K2HfF6 (P-3) by r²SCAN, of the electrons alone, at long wavelengths => double refraction 0.016, RI 1.456 [expt.: K2HfF6 (monoclinic, C2/c): refractive index 1.449 (single crystal, least principal value)]
orthorhombic Y2TiO5 by HSE06, of the electrons alone, at long wavelengths => double refraction 0.025, RI 1.957
K2MgTiO4 (No. 10) by HSE06, of the electrons alone, at long wavelengths => double refraction 0.180, RI 1.887
AuInCl4 (C2/c) by r²SCAN, of the electrons alone, at long wavelengths => double refraction 0.105, RI 1.860
RbKPdTe2 (No. 44) by r²SCAN, of the electrons alone, at long wavelengths => double refraction 1.377, RI 2.578
Sc(SCN)S (No. 11) by r²SCAN, of the electrons alone, at long wavelengths => double refraction 0.291, RI 2.109
wurtzite InSb (P63mc) by HSE06+D3, of the electrons alone, at long wavelengths => double refraction 0.064, RI 3.498 [expt.: InSb (F-43m): refractive index 4]
NaIn(CO3)2 (No. 148) by HSE06, of the electrons alone, at long wavelengths => double refraction 0.227, RI 1.625